First-principles data

crystal; symmetry; system; measured; functional; remark; result
Al3P2As; I-4m2; +3% biaxial strain parallel to (001); -; HSE06; -; theoretical energy gap 1.91 eV
wurtzite beryllium oxide; -; -; band gap 10.2 eV (bromellite); sX-LDA; -; theoretical energy gap 9.43 eV
ordered TlHf0.5Zr0.5S2Cl; Pm; -; -; BEEF-vdW; -; volume per atom 27.9 A^3/atom
3R-tantalum disulfide; R3m; ε_[0001] = -2%, uniaxial; unstrained TaS2 (2H, P63/mmc): highest zone-centre phonon 404 cm⁻¹ (single crystal, 300 K, Raman spectroscopy); optB88-vdW; without LO-TO splitting; highest optical phonon frequency at Γ 402 cm⁻¹
ordered Ga0.8In0.2Sb; Imm2; -; -; PET-OMAD-S (machine-learned potential); -; "modulus of rigidity (Hill average) 24.37 GPa; VRH Young's modulus 62.14 GPa; isotropic Poisson ratio (VRH) 0.275; hardness (Vickers, empirical estimate) 3.680 GPa; longitudinal sound velocity vl (polycrystalline) 3.740 km s⁻¹; vt (polycrystal) 2.084 km s⁻¹"
Ba2SrZr3O9; P63/mmc; -; -; PBEsol; -; volume per atom 15.0 A^3/atom
NaRbS; P-6m2; -; -; LDA; -; conduction-band effective mass 0.26 m_0
Ag4CdCa; F-43m; -; -; r2SCAN; -; volume per atom 20.4 A^3/atom
In4LaCa; Imm2; ε_[100] = -3%, uniaxial; -; PBEsol; -; volume per atom 26.7 A^3/atom
calcite-type gallium borate; R-3c; -; a = 4.571, c = 14.192 Å (single crystal, 293 K, single-crystal X-ray diffraction); r2SCAN; -; "crystallographic density Dx 4.956 g/cm3; ⟨dNN⟩ 1.502 Å; unit-cell edge length a 4.582 Å; c 14.21 Å; average distance d_avg from Ga to the 6 nearest atoms 1.996 Å"
MgSr4Te5; I4/mmm; -; -; PET-OMat-S (machine-learned potential); without LO-TO splitting; highest optical phonon frequency at Γ 185 cm⁻¹
CsGaSe2; C2/c; -; -; r2SCAN; -; reciprocal of the direction-averaged inverse hole effective mass 1.539 m_0
CaNiGe; P4/nmm; -; -; rSCAN; -; DOS near EF (about ±0.2 eV) 0.684 states/eV per atom
CaRaSe2; R-3m; -; -; HSE06; -; theoretical energy gap 2.80 eV
GaAl2B2P5; R3m; on the lattice of GaAl2B2As5; -; sX-LDA; -; theoretical Eg (direct) 1.118 eV
rutile TiO2; P42/mnm; -; volume 10.39 Å³/atom (diffraction); PET-OMAD-S (machine-learned potential); -; volume per atom 10.3 A^3/atom
ordered Al2STe0.5Se1.5; P1; -; -; evGW@r2SCAN; -; theoretical energy gap 4.03 eV
Ga2V4CN; P-3m1; -; -; HSE12s; -; theoretical energy gap 0.00 eV
PdAu3; P63/mmc; in the Au3Cu lattice; -; HSE06; -; theoretical energy gap 0.00 eV
PbIn; P4/mmm; in the InSn lattice; -; r2SCAN; -; "⟨dNN⟩ 3.200 Å; mean distance d_avg of the 12 nearest atoms from the Pb site 3.379 Å"
Ir2RhSc; P4/mmm; -; -; r2SCAN; -; volume per atom 15.0 A^3/atom
BaB2HfO6; R-3; ε_[11-20] = +2%, uniaxial; unstrained BaB2HfO6 (R3c): volume 13.00 Å³/atom (295 K, diffraction); MACE-MPA-0+D3(BJ) (machine-learned potential); -; volume per atom 13.2 A^3/atom
W7Ta2; P-3m1; -; -; r2SCAN-L; -; ΔHf -0.08 eV/atom
Zn3Au2IrZr3; P-62m; -; -; PBEsol; -; "DOS near EF (about ±0.2 eV) 0.655 states/eV per atom; modulus of rigidity (Hill average) 53.96 GPa; VRH Young's modulus 144.2 GPa; elastic stiffness c11 253.2 GPa; elastic stiffness c12 112.3 GPa; elastic stiffness c13 124.3 GPa"
ordered Mg0.5Zn1.5Ni; P6/mmm; -; -; HSE06; -; bulk modulus B 102 GPa
ordered MgLaLiSi1.5Ge0.5; C2; -; -; PBEsol; -; "DOS near EF (about ±0.2 eV) 0.497 states/eV per atom; modulus of rigidity (Hill average) 39.12 GPa; VRH Young's modulus 97.11 GPa; isotropic Poisson ratio (VRH) 0.241; longitudinal sound velocity vl (polycrystalline) 5.312 km s⁻¹; vt (polycrystal) 3.103 km s⁻¹"
ordered Si0.5Ge0.125Sn0.375; P2; +2.4% strain along [001], no Poisson relaxation; -; GFN1-xTB (tight binding); -; minimum optical phonon frequency ω_min at the Γ point (imaginary modes negative) 38.39 cm⁻¹
Al3Ni2Y; P6/mmm; -; -; HSE06; -; volume per atom 15.7 A^3/atom
Mg4Au3Ga; P4/mmm; -; -; r2SCAN; doubtful: the k-mesh, or the interpolation on it, may be too coarse; "unit-cell edge length a 3.279 Å; c 13.23 Å"
AlGa2Pt2; P-3m1; in the Ni2Ga2Al lattice; -; r2SCAN; -; (ρλ)_c 19.69 10⁻¹⁶ Ω m²
Sn2RuCo3Mn2; Fmmm; -; -; AM05; -; "DOS near EF (about ±0.4 eV) 0.663 states/eV per atom; spin polarization near EF 35.78 %; largest on-site spin moment 3.269 μB"
NiSe2 (nickel diselenide); P-3m1; -; NiSe2 (pyrite, Pa-3): density 6.72 g/cm³ (powder, 298 K, pycnometry); rVV10; -; "unit-cell edge length a 3.629 Å; c 4.999 Å; crystallographic density Dx 6.308 g/cm3; ⟨dNN⟩ 2.435 Å; average distance d_avg from Se to the 3 nearest atoms 2.435 Å"